PBE predicts that monoclinic Al2SnWO8 (#8) (+2.25% shear strain between [100] and [010]) has a calculated VBM–CBM gap of 2.0 eV. PBE predicts that monoclinic WGe3O8 (#5) has a calculated VBM–CBM gap of 0.7 eV. r2SCAN gives monoclinic Hf2TiVO8 (#8) (-1.5% uniaxial strain along [001]) a calculated VBM–CBM gap of 1.1 eV. PBE+D3(BJ) gives a 2D form of Al2PBr a calculated VBM–CBM gap of 0.5 eV. When Ti3Nb (phase not stated) is measured, the band gap is 0 eV (a metal, no gap). PBEsol gives Ti3Nb (Imm2) a calculated VBM–CBM gap of 0.0 eV. HSE06@PBE gives monoclinic InGaAl2O6 (#8) a calculated VBM–CBM gap of 4.4 eV. PBEsol predicts that orthorhombic RbSrI3 (#62) has a calculated VBM–CBM gap of 3.5 eV. When unstrained Li3N (hexagonal alpha-Li3N, P6/mmm) is measured, the band gap is 2.18 eV (single crystal, optical measurement). GW (G0W0 from PBEsol) predicts that alpha-Li3N (+1% biaxial strain in the (0001) plane) has a calculated VBM–CBM gap of 1.8 eV. PBEsol predicts that trigonal AgIn (#156) (+2.4% biaxial strain in the (0001) plane, other dimensions held) has a calculated VBM–CBM gap of 0.0 eV. When Ga1.5Al0.5O3 (alloy, monoclinic beta, C2/m) is measured, the band gap is 5.15 eV (film, XPS energy loss onset). LDA predicts that rhombohedral ordered Ga1.5Al0.5O3 (#146) has a calculated VBM–CBM gap of 3.0 eV. PBE+D3(BJ)+U predicts that a sheet of ZnSn5O6 has a calculated VBM–CBM gap of 2.6 eV. optB86b-vdW gives orthorhombic HfVTi2O8 (#35) a calculated VBM–CBM gap of 0.0 eV. PBEsol predicts that tetragonal LiBiTi2O6 (#123) has a calculated VBM–CBM gap of 1.9 eV. PBEsol gives tetragonal Cu2CN2 (#139) (-0.75% biaxial strain in the (100) plane) a calculated VBM–CBM gap of 0.3 eV. PW91 predicts that orthorhombic HfTa2C3 (#71) (-1% biaxial strain in the (001) plane) has a calculated VBM–CBM gap of 0.0 eV. LAK predicts that tetragonal ScZnTlC2 (#115) (at 20 GPa) has a calculated VBM–CBM gap of 0.0 eV.